Simulation summary

Task: estimate the GW (G₀W₀@PBE) result for Al$_3$InN$_4$ (space group P$\bar{4}$3m, no. 215).
Answer: calculated direct band gap 3.679 eV

Experiment gives unstrained CuMnO2 (triclinic, magnetically ordered, P-1) an ordered moment of 3.05 μB (powder, for Mn, earlier neutron diffraction).
Task: estimate the PBEsol result for CuMnO$_2$ (space group P$\bar{1}$, no. 2) ((100) biaxial strain, ε$_∥$ = +2.4%, ε$_⊥$ = 0).
Answer: direction-averaged hole mass m$_h$ (harmonic mean) 2.222 m₀, maximum local spin moment 3.515 μB, strain energy per atom 12.24 meV/atom and average in-plane normal stress (+ tensile, − compressive) 7.285 GPa

Experimentally, InSe (P-6m2) has a band gap of 1.31 eV (4 K, near-band-edge photoluminescence peak).
Task: estimate the r2SCAN+D4 result for epsilon-InSe (space group P-6m2).
Answer: calculated direct band gap 0.838 eV

Q: What does rigid-ion Morse (force field) give for Zr$_2$GeSiO$_8$ (space group P$\bar{4}$m2, no. 115) ((100) biaxial strain, ε = +3%)?
A: The volume per atom is 26.0 Å^3/atom.

Task: estimate the PW91 result for K5AgSe3 (space group P-62m).
Answer: formation enthalpy -0.88 eV per atom

Task: estimate the MACE-MPA-0 (machine-learned potential) result for Al$_4$HfZrC$_5$ (space group R3m, no. 160).
Answer: Voigt–Reuss–Hill shear modulus 111.8 GPa, polycrystalline Young's modulus (Hill) 281.3 GPa, second-order elastic constant C$_{11}$ 365.5 GPa, second-order elastic constant C$_{12}$ 142.6 GPa, second-order elastic constant C$_{13}$ 98.24 GPa and second-order elastic constant C$_{33}$ 340.8 GPa

Q: What does HSE06 give for a 2D form of SnSSe (remark: doubtful)?
A: The VBM depth below vacuum is 6.93 eV.

Task: estimate the r²SCAN result for CoGaO3 (space group Cmcm).
Answer: magnetization M 0.00 μ_B/atom

Task: estimate the LDA result for Al$_4$SbAs$_3$ (space group P3m1, no. 156).
Answer: volume per atom 23.8 Å^3/atom

Task: estimate the r²SCAN result for GaBNAs (space group Pmn21) (on the lattice of GaBNP).
Answer: average nearest-neighbor distance ⟨d$_{NN}$⟩ 1.759 angstrom and As-site bond length averaged over the 3 nearest neighbours 2.023 angstrom

Task: estimate the vdW-DF result for cubic PbF$_2$ (remark: doubtful).
Answer: direction-averaged hole mass m$_h$ (harmonic mean) 2.696 m₀

Task: estimate the LDA result for In$_2$GaP$_2$Sb (space group Imm2, no. 44).
Answer: formation enthalpy -0.21 eV per atom

Task: estimate the PBEsol result for MnNF (space group Pmn2$_1$, no. 31) (uniaxial strain ε = +2% along [001]).
Answer: length of lattice vector a 2.849 angstrom, cell length b 9.554 angstrom, lattice constant c 4.688 angstrom, mass per unit volume 4.579 g cm⁻³, average nearest-neighbor distance ⟨d$_{NN}$⟩ 1.844 angstrom and min. F–1NN distance 1.942 angstrom

Q: What does PBEsol+U give for ScCu$_2$AlO$_4$ (space group C2/m, no. 12)?
A: The electron effective mass is 0.60 m₀.

Q: What does r²SCAN give for CaMg$_2$ (space group P6$_3$/mmc, no. 194)?
A: The density of electronic states g(E) within roughly 0.4 eV on either side of the Fermi level is 0.611 states/eV per atom.

When InN (Fm-3m) is measured, the bulk modulus is 170 GPa (rocksalt).
Task: estimate the rev-vdW-DF2 result for rock salt InN.
Answer: K$_0$ 159 GPa